| compound | space group | system | functional | result | expt. |
|---|---|---|---|---|---|
| NbOCl2Br | C2/m | 2 GPa | r2SCAN+D3(BJ) | softest optical mode frequency at q = 0 (negative if unstable) -97.78 1/cm | - |
| PdK2Cl3Br | Amm2 | - | r²SCAN | atomic volume 30.3 A^3/atom | - |
| YP5 | P21/m | +0.8% axial strain in the [010] direction | r2SCAN+D3(BJ)-ATM | total energy per atom referenced to zero strain 0.646 meV/atom; uniaxial normal stress (compression negative) 1.289 GPa | - |
| InGaAs2 | P3m1 | - | LDA | formation energy -0.24 eV per atom | - |
| PtCsRbC2 | P3m1 | - | PBEsol | single-crystal elastic constant C33 309.2 GPa; single-crystal elastic constant C44 4.80 GPa; Poisson's ratio from the Hill-averaged bulk and shear moduli 0.316 | - |
| Zn2Cd3STe4 | Cm | -1.2% equibiaxial strain in (010) | HISS | atomic volume 29.6 A^3/atom | - |
| AlAu2Mg | Fm-3m | - | HSE06 | computed VBM–CBM gap 0.00 eV | - |
| Ni5V | F-43m | - | rMS-RPBEl | atomic volume 11.1 A^3/atom | - |
| RbAsCl2F2 | C2 | - | r²SCAN | average high-frequency dielectric constant 2.363; n_avg (long-wavelength limit, mean over directions) 1.537 | - |
| NbGaPb2O6 | P4/mmm | - | MACE-MPA-0 (machine-learned potential) | softest optical mode frequency at q = 0 (negative if unstable) -131.0 1/cm | - |
| Sr2Sb2O7 | Imma | - | HSE06 | atomic volume 13.6 A^3/atom | - |
| Ag2GeS3 | Cc | +1% equibiaxial strain in (010) | HSE06 | atomic volume 22.8 A^3/atom | unstrained Ag2GeS3 (Cmc21): volume 22.06 Å³/atom (diffraction) |